[non-SCC DFTB (tight binding)] orthorhombic tridymite (SiO2) (C2221): cell volume per atom = 13.9 Å3/atom; vs measured: volume 15.08 Å³/atom (diffraction)
[HSE06 hybrid DFT] GeMo₂SiSb₂ (P-4m2, No. 115): E_f = -0.05 eV/atom
[SG4] Hf₂Sn (Cmmm, No. 65): E_f = -0.42 eV/atom
[DFT-LDA] Zr₃CN₂ (P-3m1, No. 164), using the Ti₃CN₂ cell parameters: electronic density of states near the Fermi level (within about 0.2 eV) = 0.249 states/eV per atom
[PET-OMat-S (machine-learned potential)] Ba2Te2SeS (P1): cell volume per atom = 37.8 Å3/atom
[DFT (PBEsol)] Sc₃NiCu₂ (Cmmm, No. 65), -3% (001) biaxial strain: electronic density of states near the Fermi level (within about 0.2 eV) = 0.684 states/eV per atom, average in-plane stress (tensile positive) = -4.721 GPa
[r2SCAN meta-GGA] MgS (P6₃mc, No. 186), external pressure of 10 GPa: a = 3.840 Å, c-axis lattice parameter = 43.73 Å, density = 2.346 g/cm^3, average nearest-neighbor distance ⟨d_NN⟩ = 2.348 Å, average distance from the Mg site to its 4 nearest neighbors = 2.349 Å; vs measured: MgS (Fm-3m) at ambient pressure: density 2.68 g/cm³ (pycnometry)
[DFT (PBEsol)] spinel ZnGa₂O₄ (Fd-3m, No. 227), external pressure of 6 GPa: lowest zone-center optical phonon frequency (negative if imaginary) = 126.6 cm^-1, directionally averaged lattice thermal conductivity κ_L at 300 K = 28.59 W/mK, average lattice thermal conductivity of the isotopically pure crystal at 300 K = 29.11 W/mK; vs measured: ZnGa2O4 (spinel, Fd-3m) at ambient pressure: thermal conductivity 22.1 W/(m K) (single crystal, 298 K)
[PET-MAD-S 1.6 (machine-learned potential)] CdBe₃S₂Te₂ (Pm, No. 6): lowest zone-center optical phonon frequency (negative if imaginary) = 59.33 cm^-1
[DFT (PBEsol)] RbCu₃S₂ (C2/m, No. 12): cell volume per atom = 17.9 Å3/atom
[DFT (PBEsol)] Co₉NiIr₂ (P-62m, No. 189): E_f = 0.02 eV/atom
[PET-MAD-S 1.6 (machine-learned potential)] K₂SnHfSe₄ (P2/m, No. 10), [100]–[010] shear strain: +2.25%: E_strain = 1.362 meV/atom, shearing stress (τ) = 0.703 GPa
[HSE06 hybrid DFT] MnCoPtNi (Pmmm), -1.5% biaxial strain in the (001) plane: theoretical band gap = 0.00 eV
[r2SCAN meta-GGA] normal spinel MgAl₂O₄, -3% (110) biaxial strain: density = 3.733 g/cm^3, average nearest-neighbor distance ⟨d_NN⟩ = 1.884 Å, shortest O–X distance (X in the first shell) = 1.877 Å, d_max from O to its first coordination shell = 1.922 Å, lattice strain Δd/d_0 of the (110) planes = 2.078 %; vs measured: unstrained MgAl2O4 (spinel, Fd-3m): density 3.6 g/cm³ (296 K)
[GFN1-xTB (tight binding)] 3R-MoSe₂, [11-20] axis strained uniaxially by -0.75%: lowest zone-center optical phonon frequency (negative if imaginary) = 131.1 cm^-1
[rVV10] CV₂ (P-3m1, No. 164), [11-20] axis strained uniaxially by +2.4%: electronic density of states near the Fermi level (within about 0.2 eV) = 0.538 states/eV per atom, average v_F = 3.229 10⁵ m/s, E_strain = 2.105 meV/atom, uniaxial stress σ (positive in tension) = 2.945 GPa
[WC] dhcp Pd: cell volume per atom = 14.7 Å3/atom; vs measured: Pd (Fm-3m): volume 14.75 Å³/atom (diffraction)
[r²SCAN+rVV10] PdCuIn₄ (I422, No. 97) (remark: doubtful): electronic density of states near the Fermi level (within about 0.2 eV) = 0.371 states/eV per atom
[HSE06 hybrid DFT] ScAgGa (P-6m2, No. 187), [1-100] axis strained uniaxially by +0.75% (remark: without LO-TO splitting): ω_max(Γ) = 211 cm^-1
[r2SCAN meta-GGA] Ti₂Pt₂PbSi (R3m, No. 160): hole effective mass m_h* harmonically averaged over directions = 0.681 m₀
[optB86b-vdW] HfZrTiTe5S (P1) (remark: doubtful: it includes the strain energy of another functional's geometry): E_f = -0.93 eV/atom
[r2SCAN meta-GGA] SrCaZn₂Cl₈ (I-4, No. 82), [001]–[110] shear strain: +3.6%: E_strain = 1.320 meV/atom, shearing stress (τ) = 0.479 GPa
[AM05] La₂RuAg (P2₁/m, No. 11) (remark: doubtful: it includes the strain energy of another functional's geometry): E_f = -0.20 eV/atom
[r2SCAN meta-GGA] SrHfO₃ (R-3, No. 148), +2% (0001) biaxial strain: theoretical smallest direct gap = 4.987 eV; vs measured: SrHfO3 (Pnma): band gap 6.1 eV (film, spectroscopic ellipsometry)